CsSi3O6(OH) (P212121): calculated and measured properties

Volume: calculated: r²SCAN 15.02 Å³/atom | measured: 14.89 Å³/atom (diffraction)